The random-alloy phase of ZnxMg1−xAl2O4 (x = 0.625) in Fd-3m, cubic was studied in HSE06 hybrid DFT, where its computed band gap equals 6.34 eV. Within HSE06 hybrid DFT, the random-alloy phase of Cu2Si0.75Ge0.25Se3 in Cc, monoclinic is found to have a computed band gap of 1.03 eV. Within HSE06 hybrid DFT, the random-alloy phase of (BixB1−x)2Te3 (x = 0.9665) in R-3m, rhombohedral (remark: The cell didn't keep the structure that is given, since its atoms moved up to 1.2 Å from their sites, so its values are those of a distorted form) is found to have a computed band gap of 0.99 eV. Within r2SCAN meta-GGA, Tb2Co2I in P63/mmc, hexagonal (remark: 4f levels left out) is found to have a computed band gap of 0.00 eV. The random-alloy phase of GaTe1−xSex (x = 0.5) in P63/mmc, hexagonal was studied in HSE06 hybrid DFT, where its computed band gap equals 1.42 eV. In experiments on GaTe0.5Se0.5 (alloy, monoclinic, C2/m), the band gap is 1.8 eV (nanostructure, photoluminescence). The random-alloy phase of Ca2Ga0.214Al1.786O5 in Ima2, orthorhombic was studied in HSE06 hybrid DFT, where its computed band gap equals 5.17 eV. Within r²SCAN+rVV10, Tl2UO2F4 in C2/m is found to have a computed band gap of 2.37 eV. Within HSE06 hybrid DFT, a random alloy of Hf0.257Zr0.743S2 in P-3m1 is found to have a computed band gap of 1.70 eV.